CBr2Te4 in Pna2_1, no. 33 by rVV10 => mean atomic volume 32.6 Å³ per atom
HfZrB in P2/m, no. 10, -0.8% isotropic strain within the (001) plane by PBEsol => mean atomic volume 16.0 Å³ per atom
scheelite-type calcium molybdenum oxide, +0.8% isotropic strain within the (100) plane by HSE06 => mean atomic volume 13.3 Å³ per atom [experimental value: unstrained CaMoO4 (I41/a): volume = 12.98 Å³/atom (diffraction)]
Ti3Mo2C2N3 in R3m, at 8 GPa by PBEsol => mean atomic volume 9.5 Å³ per atom
Nb2Co5NiAl4 in I4/mmm, no. 139 by HSE12s => mean atomic volume 11.9 Å³ per atom
Mg4TiSnO8 in P-1, no. 2, -1% isotropic strain within the (001) plane by r2SCAN => mean atomic volume 12.0 Å³ per atom
HfGeSi4N8 in Pm, no. 6 by r2SCAN => mean atomic volume 11.7 Å³ per atom
SrPdCuZn in R3m, no. 160 by MACE-MPA-0 (machine-learned potential) => mean atomic volume 22.0 Å³ per atom